Al2GaBAs4 (space group Pmm2, orthorhombic), neutral As-on-Al antisite, supercell of 64 atoms; r2SCAN+D4; calculated largest spacing between adjacent energy levels near the Fermi level 0.640 eV; calculated ε(lowest unoccupied) − ε(highest occupied) 0.059 eV
caesium hexafluorogermanate (Cs2GeF6) (space group Fm-3m, cubic), substitutional Sn on the Ge site, 1 out of 4; r2SCANh; calculated largest spacing between adjacent energy levels near the Fermi level 7.932 eV; calculated ε(lowest unoccupied) − ε(highest occupied) 7.932 eV
Al3GaIn3N7 (space group R3m, rhombohedral); HSE; calculated largest spacing between adjacent energy levels near the Fermi level 1.673 eV; calculated ε(lowest unoccupied) − ε(highest occupied) 1.673 eV
Ga3In2P2Sb3 (space group Cm, monoclinic), neutral Ga-on-In antisite (next to 2 P and 2 Sb), supercell of 30 atoms; HSE; calculated largest spacing between adjacent energy levels near the Fermi level 0.519 eV; calculated ε(lowest unoccupied) − ε(highest occupied) 0.519 eV
β-GaSe (space group P63/mmc); HSE06+D3(BJ); calculated largest spacing between adjacent energy levels near the Fermi level 1.907 eV; calculated ε(lowest unoccupied) − ε(highest occupied) 1.907 eV; vs experiment: band gap = 2.0 eV
ZnCdGeO4 (space group Cm, monoclinic), neutral Ge vacancy (6-fold site), supercell of 28 atoms; HSE (remark: doubtful); calculated largest spacing between adjacent energy levels near the Fermi level 1.154 eV
tetragonal plumbous oxide; HSE; calculated largest spacing between adjacent energy levels near the Fermi level 1.886 eV; calculated ε(lowest unoccupied) − ε(highest occupied) 1.886 eV; vs experiment: band gap = 1.9 eV (litharge (α, tetragonal))
IrMgRbCl6 (space group P312, trigonal), neutral interstitial Mg, supercell of 27 atoms; HSE; calculated largest spacing between adjacent energy levels near the Fermi level 2.678 eV; calculated ε(lowest unoccupied) − ε(highest occupied) 2.678 eV
CuPtPS2 (space group Cmc21, orthorhombic); HSE; calculated largest spacing between adjacent energy levels near the Fermi level 0.775 eV; calculated ε(lowest unoccupied) − ε(highest occupied) 0.775 eV
AlMgNa2F7 (space group Imma, orthorhombic), neutral F vacancy (next to 2 Mg), supercell of 44 atoms; HSE; calculated largest spacing between adjacent energy levels near the Fermi level 6.585 eV; calculated ε(lowest unoccupied) − ε(highest occupied) 1.423 eV; net μ_spin per cell 1 μB; maximum spin magnetic moment on a single atom 0.027 μB
CaLi4Sb2 (space group R-3m, rhombohedral); SCAN0; calculated largest spacing between adjacent energy levels near the Fermi level 2.210 eV; calculated ε(lowest unoccupied) − ε(highest occupied) 2.210 eV
Nb3Bi4LiO14 (space group C2/c, monoclinic); DD-r2SCANH; calculated largest spacing between adjacent energy levels near the Fermi level 4.560 eV; calculated ε(lowest unoccupied) − ε(highest occupied) 4.560 eV; vs experiment: band gap = 3.0 eV (UV-visible spectra)
GaInSc4N6 (space group Pmm2, orthorhombic), neutral N vacancy (site 5 of 6), supercell of 24 atoms; rSCAN; calculated largest spacing between adjacent energy levels near the Fermi level 0.468 eV; calculated ε(lowest unoccupied) − ε(highest occupied) 0.000 eV
Mn2V2O7 (space group P-1), neutral V vacancy, 66-atom cell; HSE12; calculated largest spacing between adjacent energy levels near the Fermi level 1.621 eV; calculated ε(lowest unoccupied) − ε(highest occupied) 1.621 eV; net μ_spin per cell 55 μB; maximum spin magnetic moment on a single atom 4.565 μB; vs experiment: undoped Mn2V2O7 (beta, monoclinic thortveitite-like, C2/m): band gap = 1.75 eV (powder, UV-vis diffuse reflectance)
Zr3HfO8 (space group C222, orthorhombic); HSE; calculated largest spacing between adjacent energy levels near the Fermi level 5.676 eV; calculated ε(lowest unoccupied) − ε(highest occupied) 5.676 eV
Cu2CaO4 (space group I41/a, tetragonal); HSE; calculated largest spacing between adjacent energy levels near the Fermi level 2.034 eV; calculated ε(lowest unoccupied) − ε(highest occupied) 2.034 eV